Simulation summary

- Mn2AsPO6, 2D form: HSE03 (remark: not the ground state) calculated band gap 3.02 eV
- ordered Si0.5Ge0.5 (R3m, No. 160): GFN1-xTB (tight binding) calculated band gap 0.28 eV; vs lab value: Si0.5Ge0.5 (alloy, amorphous): optical gap 1.45 eV (film, hydrogenated a-Si,Ge:H, about 50 at.% Ge, glow discharge, Tauc plot)
- Na3AsS4 (P-421c), at 3 GPa: LDA calculated band gap 1.02 eV
- LaLuAl2O6 (I-42m, No. 121): GGA-PBEsol calculated band gap 3.82 eV
- HfSnO4 (Cmmm, No. 65), biaxially strained by -0.8% in the (010) plane: GW (G0W0@PBE) calculated band gap 4.21 eV
- InAl3P4 (R3m): GW (G0W0@PBE) calculated band gap 1.90 eV
- LaVO3 (lanthanum vanadium trioxide) (Pm-3m, No. 221), pressurized to 2 GPa: HSE calculated band gap 0.00 eV; vs lab value: LaVO3 (Pnma) at ambient pressure: optical gap 1.0 eV (indirect absorption edge, approximate)
- ordered SnS0.5Se1.5 (P-3m1, No. 164), at the lattice parameters of Mo2SSe3: LDA calculated band gap 0.00 eV
- HfZrTi2O8 (C2/m): GW (G0W0@PBE) calculated band gap 3.58 eV
- NiCuAl2 (P2/m, No. 10), biaxially strained by +0.5% in the (001) plane: GGA-PBE calculated band gap 0.00 eV
- alpha-germanium monotelluride (R3m, No. 160): HSE06@PBE calculated band gap 0.65 eV; vs lab value: band gap 0.6 eV (distorted rock salt)
- ordered Si2.5Ge0.5N4 (Pm, No. 6), biaxially strained by -1.5% in the (001) plane: GGA-PBE calculated band gap 4.08 eV
- Cs2Cd2Cl3Br3 (P-6m2, No. 187), biaxially strained by +3% in the (10-10) plane: HSE06@PBE calculated band gap 4.13 eV
- W3Mn (R-3m, No. 166), at the lattice parameters of W3Re: GGA-PBE calculated band gap 0.00 eV
- galena (lead sulphide), input structure: Pmmn, No. 59: HSE06@PBE calculated band gap 0.65 eV; vs lab value: band gap 0.41 eV (direct)
- AlBiFe2O6 (R3): HSE calculated band gap 2.64 eV
- Sc2Hf2O5Se2 (I4/mmm), at 4 GPa: GGA-PBEsol calculated band gap 1.27 eV
- h-boron nitride (P63/mmc, No. 194), biaxially strained by +1.2% in the (0001) plane: r²SCANh calculated band gap 4.76 eV; vs lab value: unstrained BN (hexagonal, P63/mmc): band gap 5.9 eV (direct)
- Ti2S2SeTe (P3m1, No. 156): HSE calculated band gap 0.00 eV
- ordered Sn0.4Si0.6 (Cm, No. 8): GGA-PBEsol calculated band gap 0.21 eV
- K3ClBr2 (P-6m2), P-6m2 order with 38% unlike pairs: PBE+D3(BJ) calculated band gap 4.48 eV
- HfSeTe, 2D form: rSCAN calculated band gap 0.17 eV
- Mg2ZnSn2 (P2/c): RPBE calculated band gap 0.00 eV
- HfWO4 (Pc, No. 7): GGA-PBE calculated band gap 0.00 eV